We ran EAM (force field) on the Pt-Ni-Cu compound Pt4NiCu5 (P4/mmm, No. 123) (biaxial ε∥ = +2%, (001) plane) (remark: doubtful: it relaxed to a cell whose proportions differ from the given one's by over 8%) and found that its cell volume per atom is 12.6 Å³/atom.

When BiGe2ScTe5 (P3m1, No. 156) (biaxial ε∥ = -3%, (0001) plane) is calculated with GW (G0W0 from PBEsol), the computed smallest valence-to-conduction band gap at the same k-point is 0.904 eV.

When AsIn4N2Sb (P-4m2, No. 115) (uniaxial [100] strain of +1%) is calculated with r2SCAN, the cell volume per atom is 22.7 Å³/atom.

We ran PBEsol on B1 indium(III) antimonide (under an applied pressure of 1 GPa) and found that its cell volume per atom is 27.0 Å³/atom. In experiments on InSb (F-43m) at ambient pressure, the volume is 33.85 Å³/atom (diffraction).